{"formula": "Al5P3AsSb", "sg": "R3m, #160", "xc": "DFT (r2SCAN)", "electron band mass [m0]": 0.34}
{"formula": "MoReB2", "sg": "Amm2, #38", "xc": "HSEsol", "remark": "without LO-TO splitting", "highest Γ-point phonon frequency [cm⁻¹]": 731}
{"formula": "Al2Li2Te3Se", "sg": "C2, #5", "xc": "PET-OMAD-S (machine-learned potential)", "mean atomic volume [Å^3/atom]": 27.7}
{"formula": "GaZnTi2", "sg": "I4/mmm, #139", "xc": "DFT (r2SCAN)", "ρ_calc [g cm⁻³]": 6.268, "mean nearest-neighbour distance [Å]": 2.766, "a-axis lattice constant [Å]": 4.000, "lattice parameter c [Å]": 7.643, "mean distance between the gallium site and the 12 closest atoms [Å]": 2.787}
{"formula": "AlOsCl6", "sg": "R-3m, #166", "case": "using the OsTlCl6 cell parameters", "xc": "AM05", "remark": "doubtful: the gap is so narrow that the bands may be crossed or inverted", "theoretical band-gap energy [eV]": 0.02}
{"formula": "Ga12RuFe3", "sg": "Amm2, #38", "xc": "DFT (PBEsol)", "remark": "doubtful: the gap is so narrow that the bands may be inverted", "hole eff. mass (directional harmonic avg.) [m0]": 0.643}
{"formula": "Sn2Au", "sg": "I4/mcm, #140", "xc": "HSE12", "N(E) within ~0.2 eV of EF [states/eV per atom]": 0.350}
{"formula": "rock-salt GaN", "sg": "Fm-3m", "case": "+1% uniaxial strain along [001]", "xc": "PBEsol+SOC", "theoretical band-gap energy [eV]": 0.47, "lab value": "unstrained GaN (P63mc): band gap 3.44 eV (direct)"}
{"formula": "HfCdCu2Se2Te2", "sg": "Fmm2, #42", "case": "(001) biaxial strain, ε = +0.5%", "xc": "SevenNet-0 (machine-learned potential)", "ΔE vs. the undeformed cell [meV atom⁻¹]": 0.159, "avg. in-plane stress (+ = tension) [GPa]": 0.172}
{"formula": "AlGa4BN6", "sg": "R3, #146", "case": "under uniaxial strain of +1% in the [0001] direction", "xc": "MACE-MPA-0 (machine-learned potential)", "mean atomic volume [Å^3/atom]": 10.4}
{"formula": "Al5CuHf", "sg": "P4/mmm, #123", "xc": "DFT (PBEsol)", "theoretical band-gap energy [eV]": 0.00}
{"formula": "BeSiB", "sg": "F-43m, #216", "case": "using the BeAlB cell parameters", "xc": "DFT-LDA", "N(E) within ~0.2 eV of EF [states/eV per atom]": 0.375, "mean magnitude of the group velocity on the Fermi surface [10⁵ m/s]": 9.375}
{"formula": "V3HfC4", "sg": "Pmm2, #25", "xc": "PET-OMat-S (machine-learned potential)", "VRH shear modulus G [GPa]": 42.25, "Young's modulus E in the Hill approximation [GPa]": 117.7, "Poisson's ratio (Voigt–Reuss–Hill average)": 0.393, "speed of sound (longitudinal, polycrystalline) [km/s]": 6.157, "aggregate shear-wave velocity VS [km/s]": 2.586, "θD from the mean sound velocity [K]": 375.5}
{"formula": "BaSiClF5", "sg": "I4mm, #107", "xc": "DFT (r2SCAN)", "electron band mass [m0]": 0.57}
{"formula": "Cu2SiS3", "sg": "Cmc21, #36", "case": "(010) biaxial strain, ε = +0.75%", "xc": "HISS", "theoretical smallest direct gap [eV]": 3.095, "lab value": "unstrained Cu2SiS3 (Cc): band gap 2.56 eV (powder)"}
{"formula": "ZnTi2Sb3", "sg": "P-4m2, #115", "xc": "DFT (PBEsol)", "elastic constant C33 [GPa]": 183.7, "elastic constant C44 [GPa]": 58.63, "orientationally averaged unscreened plasma frequency [eV]": 3.488, "basal-plane Drude plasma energy ħω_p [eV]": 3.988, "ωp ∥ c [eV]": 2.167, "direction-averaged ρλ [10⁻¹⁶ Ω m²]": 16.58}
{"formula": "In2AlAg3Zr6", "sg": "Cmmm, #65", "xc": "PET-MAD-S 1.6 (machine-learned potential)", "aggregate shear-wave velocity VS [km/s]": 1.952, "θD from the mean sound velocity [K]": 239.8}
{"formula": "TiPbO3", "sg": "P21/m, #11", "case": "(100) biaxial strain, ε = +3%", "xc": "DFT (r2SCAN)", "ΔE vs. the undeformed cell [meV atom⁻¹]": 7.971, "avg. in-plane stress (+ = tension) [GPa]": 2.725}
{"formula": "beta-Ga2Se3", "sg": "Cc", "case": "+1.6% biaxial strain in the (001) plane", "xc": "optB88-vdW", "theoretical smallest direct gap [eV]": 0.865, "lab value": "unstrained Ga2Se3 (β, Cc): band gap 1.98 eV (300 K, electrical)"}
{"formula": "MnZnSe2", "sg": "P-4m2", "xc": "LDA (VWN)", "remark": "not the ground state", "largest on-site spin moment [μ_B]": 4.060}
{"formula": "Be2Si2P3Sb", "sg": "C2, #5", "xc": "DFT (r2SCAN)", "mean atomic volume [Å^3/atom]": 18.4}
{"formula": "WTa2S5Te", "sg": "P3m1", "xc": "HSEsol", "theoretical band-gap energy [eV]": 0.00}
{"formula": "VLiNaKS4", "sg": "I-4, #82", "xc": "DFT (r2SCAN)", "ρ_calc [g cm⁻³]": 2.144, "mean nearest-neighbour distance [Å]": 2.416, "a-axis lattice constant [Å]": 6.811, "lattice parameter c [Å]": 8.289, "mean distance between the sulfur site and the 3 closest atoms [Å]": 2.474}
{"formula": "Zn2CuAl", "sg": "P63/mmc, #194", "xc": "DFT-LDA", "N(E) within ~0.2 eV of EF [states/eV per atom]": 0.312}
{"formula": "In3Al2Ga2P7", "sg": "Imm2, #44", "xc": "DFT (PBEsol)", "mean atomic volume [Å^3/atom]": 22.3}
{"formula": "Ga3InAg4Sb4", "sg": "Pm, #6", "xc": "DFT (PBEsol)", "ρ_calc [g cm⁻³]": 8.073, "mean nearest-neighbour distance [Å]": 2.856, "a-axis lattice constant [Å]": 6.648, "b-axis lattice constant [Å]": 5.710, "lattice parameter c [Å]": 6.733, "conventional unit-cell parameter β [deg]": 90.69}
{"formula": "SeOF2", "sg": "P1, #1", "case": "external pressure of 1 GPa", "xc": "DFT-LDA", "mean atomic volume [Å^3/atom]": 13.3, "lab value": "SeOF2 (Pca21) at ambient pressure: volume 16.44 Å³/atom (diffraction)"}
{"formula": "RhMnBaP2", "sg": "I-4m2, #119", "xc": "DFT (PBEsol)", "elastic constant C33 [GPa]": 109.3, "elastic constant C44 [GPa]": 46.11, "Poisson's ratio (Voigt–Reuss–Hill average)": 0.257, "speed of sound (longitudinal, polycrystalline) [km/s]": 5.109, "aggregate shear-wave velocity VS [km/s]": 2.920, "θD from the mean sound velocity [K]": 365.2}
{"formula": "BaRh3B2", "sg": "P6/mmm", "case": "-2% biaxial strain in the (0001) plane", "xc": "DFT (r2SCAN)", "a-axis lattice constant [Å]": 5.627, "lattice parameter c [Å]": 2.994, "ρ_calc [g cm⁻³]": 9.457, "mean nearest-neighbour distance [Å]": 2.340, "shortest Rh–X distance (X in the first shell) [Å]": 2.209, "maximum first-shell Rh–neighbour separation r_max [Å]": 2.209}
{"formula": "chalcopyrite ZnSiAs2", "sg": "I-42d, #122", "case": "external pressure of 2 GPa", "xc": "DFT (r2SCAN)", "mean atomic volume [Å^3/atom]": 20.9}
{"formula": "Sr2Zn3Al", "sg": "P-6m2", "xc": "DFT-LDA", "mean atomic volume [Å^3/atom]": 23.5}
{"formula": "BeHg3SeTe3", "sg": "Pmm2, #25", "xc": "DFT (r2SCAN)", "lowest optical-branch frequency at the BZ center (negative for an imaginary mode) [cm⁻¹]": 16.86}